Calculated properties

## scheelite-type calcium molybdenum oxide (I4₁/a), uniaxial [110] strain of -1.5%
HSE results
lowest q = 0 optical phonon frequency ν_opt (minus sign if imaginary): 112.2 1/cm

## TiRhCuGa (F4̄3m)
r²SCAN results
formation energy: -0.56 eV per atom

## VTa₃CN₃ (P3m1)
GGA-PBEsol results
mass density: 13.10 g/cc
⟨dNN⟩: 2.168 Å
lattice constant a: 2.908 Å
lattice parameter c: 11.21 Å
mean bond length between the Ta site and its 6 nearest neighbours: 2.208 Å

## GaTaO₄ (gallium orthotantalate) (C2/m)
r2SCAN+D3(BJ) results
remark: doubtful: it includes the strain energy of another functional's geometry
formation energy: -2.69 eV per atom

## CaLaAu₂ (Fm3̄m)
HSE results
electronic DOS in a window of about ±0.2 eV centered on the Fermi energy: 0.625 states/eV per atom
average vF: 5.946 10⁵ m/s

## LiLuC₂O₆ (R3̄)
HSE06+BSE results
remark: doubtful
Eb (lowest direct exciton): 2.577 eV
first bright exciton energy EX: 5.385 eV
refractive index at 589 nm including excitonic effects: 1.819

## Cu₂CrS₄ (P4̄2m)
r2SCAN+rVV10 results
formation energy: -0.49 eV per atom

## FeNiCu₂ (I4̄m2)
GGA-PBEsol results
polycrystalline longitudinal sound velocity: 5.613 km s⁻¹
aggregate shear-wave velocity VS: 2.828 km s⁻¹
Debye temperature ΘD from the average sound velocity: 423.4 K

## In2SnS (I-42d)
LDA results
atomic volume: 29.2 Å^3/atom

## ordered P₂Se₀.₇₅S₀.₂₅ (P1)
HSE06+D3(BJ) results
formation energy: 0.01 eV per atom

## rhombohedral Al4C3 (R-3m), -1.5% uniaxial strain along [1-100]
GGA-PBEsol results
atomic volume: 11.4 Å^3/atom
lab value: unstrained Al4C3 (R-3m): volume 11.42 Å³/atom (diffraction)

## CsZnSbBr₆ (P312)
HSE results
theoretical electronic band gap: 3.73 eV